DFT results

Task: estimate the r2SCAN result for Ru substituting for Si in TaSi2 (space group P3212) (1 in 18).
Answer: density of states within about 0.4 eV of the Fermi energy 0.358 states/eV per atom

Task: estimate the LDA result for the YCuP(110) surface (space group I4₁md, tetragonal) (4.1 Å film).
Answer: electron work function 3.56 eV

Task: estimate the HSE06 result for the RbKCd₂As₂(11-20) surface (space group P-3m1, trigonal) (11.3 Å film).
Answer: ionization potential 4.22 eV

Task: estimate the MGGAC result for the Ta₅Mo₄(101) surface (space group I4/mmm, tetragonal) (12.1 Å film).
Answer: density of states within about 0.2 eV of the Fermi energy 0.785 states/eV per atom

Task: estimate the PBEsol result for a thin (001)-oriented layer of YRuSn₂ (about 11 Å thick (on the ordered crystal's own axes), with Ga for the outermost Sn).
Answer: density of states within about 0.2 eV of the Fermi energy 0.638 states/eV per atom

Q: What does PET-MAD-S 1.6 (machine-learned potential) give for the ScPt₂In(110) surface (space group Fm-3m, cubic) (9.2 Å film)?
A: The surface energy σ is 1.04 J m⁻².

Q: What does GW (G0W0 from PBEsol) give for BaZnOS (barium zinc oxysulfide) (space group Cmc2₁, orthorhombic)?
A: The computed bandgap is 3.57 eV.
When BaZnOS (Cmcm) is measured, the optical gap is 3.9 eV (give or take 0.3, at an unstated temperature, by diffuse-reflectance spectroscopy).

Task: estimate the HSE06+D3(BJ) result for Cu₂SnCl₆ (space group R3, rhombohedral).
Answer: computed maximum bandgap in the neighbourhood of the Fermi energy 2.526 eV and computed energy gap between occupied and unoccupied states 2.219 eV

Task: estimate the HSE06 result for the (001) surface of NiAu (space group P4/nmm) (13.9 Å film).
Answer: magnetic moment per atom 0.38 μB/atom

Task: estimate the LDA result for V₃Cr (space group P4/mmm, tetragonal).
Answer: density of states within about 0.4 eV of the Fermi energy 1.377 states/eV per atom

Task: estimate the HSE06 result for W_Zn in ZnTe (zinc telluride) (1 in 16).
Answer: cell parameter a 6.150 Å, average bond length at the dopant site (4 nearest neighbors) 2.646 Å and lattice volume change on a per-atom basis 0.220 %

Task: estimate the PET-OMAD-S (machine-learned potential) result for Hf_Nb (14-fold site) in Nb₃N (space group Pnma, orthorhombic) (1 in 24).
Answer: substitution energy -0.47 eV

Task: estimate the BEEF-vdW result for In_Cu in tetragonal spinel GeCu₂O₄ (1 in 8) (remark: doubtful: the moment doesn't fit the electron count, so bands are partly filled on this k-mesh).
Answer: M_tot per cell 0.647 Bohr magnetons and highest spin magnetic moment among all atomic sites 0.586 Bohr magnetons

Q: What does HSE06 give for the (110) surface of Pd2GeSi (space group P4mm) (19.3 Å film)?
A: The computed bandgap is 0.00 eV.

Q: What does PBEsol give for the CoNiCu(110) surface (space group P4mm, tetragonal) (3.5 Å film)?
A: The surface energy σ is 2.38 J m⁻².

Task: estimate the HSE06 result for Hg substituting for Cd in Cu2CdSiS4 (space group I-42m) (1 in 5).
Answer: computed maximum bandgap in the neighbourhood of the Fermi energy 2.121 eV and computed energy gap between occupied and unoccupied states 2.121 eV
Experiment gives undoped Cu2CdSiS4 (Pmn21) an optical gap of 2.52 eV (at an unstated temperature, by diffuse reflectance spectroscopy).

Q: What does HSE06 give for Cs2KCrBr6 (space group Fm-3m)?
A: The ΔH_f is -1.66 eV/atom.

Q: What does r²SCAN+rVV10 give for the Ti₆RuCu₅(010) surface (space group Cmm2, orthorhombic) (13.1 Å film)?
A: The density of states within about 0.2 eV of the Fermi energy is 0.782 states/eV per atom.

Task: estimate the PBEsol result for neutral Va_Ba in BaMnPtO₆ (space group P312, trigonal) (54-atom cell, from the pure elements).
Answer: defect formation energy 8.93 eV

Q: What does r2SCAN give for VFeIrPt (space group Pmmm, orthorhombic) (remark: doubtful)?
A: The cell parameter a is 3.698 Å, the lattice parameter b is 3.822 Å and the lattice constant c is 3.893 Å.

Q: What does r2SCAN give for Hf₅GaSb₃ (space group P6₃/mcm, hexagonal)?
A: The density of states within about 0.4 eV of the Fermi energy is 0.376 states/eV per atom.

Task: estimate the PBEsol result for neutral Ga_As (site 2 of 3) in InGa₂As₃ (space group P-4m2, tetragonal) (24-atom cell, from the pure elements).
Answer: defect formation energy 1.67 eV

Task: estimate the optB88-vdW result for VMoO₅ (vanadyl molybdate) (space group P4/n, tetragonal).
Answer: highest spin magnetic moment among all atomic sites 0.851 Bohr magnetons
In experiments on it, the ordered moment is 0.41 μB (for V, 2 K, neutron powder diffraction).

Task: estimate the PET-OMat-S (machine-learned potential) result for Sn₃Ge₃Se₄Te₂ (space group Cm, monoclinic).
Answer: ΔH_f -0.28 eV/atom

Task: estimate the HSE06 result for neutral Va_Cs in CsHg₂InTe₄ (space group I222, orthorhombic) (32-atom cell).
Answer: M_tot per cell 1 Bohr magnetons and highest spin magnetic moment among all atomic sites 0.073 Bohr magnetons

Task: estimate the r2SCAN result for Al₄N₂AsP (space group Cc, monoclinic).
Answer: ΔH_f -0.84 eV/atom

Task: estimate the PET-OMat-S (machine-learned potential) result for Ru₄RhNi (space group P3m1, trigonal).
Answer: ΔH_f 0.06 eV/atom

Q: What does LDA give for Bi substituting for Pb (next to 5 S and 1 Se) in Pb4S3Se (space group Cmmm) (1 in 16) (remark: doubtful: it includes the strain energy of another functional's geometry)?
A: The substitution energy is 0.73 eV.

Task: estimate the HSE06 result for MoZn₃ (space group Pm-3m, cubic) (remark: doubtful: it includes the strain energy of another functional's geometry).
Answer: ΔH_f -0.04 eV/atom

Task: estimate the LDA result for Sb_P (site 3 of 3) in La₂Ni₄GeP₃ (space group Cmm2, orthorhombic) (1 in 9) (remark: doubtful: it includes the strain energy of another functional's geometry).
Answer: substitution energy 1.01 eV

Q: What does PBEsol give for the KLiPdCl₆(11-20) surface (space group P312, trigonal) (6.3 Å film)?
A: The surface energy σ is 0.17 J m⁻².

Q: What does optB88-vdW give for Ag_Sr in Sr₃Al₃Ge₂SbO₁₄ (space group P321, trigonal) (1 in 6) (remark: doubtful: it includes the strain energy of another functional's geometry)?
A: The substitution energy is 8.30 eV.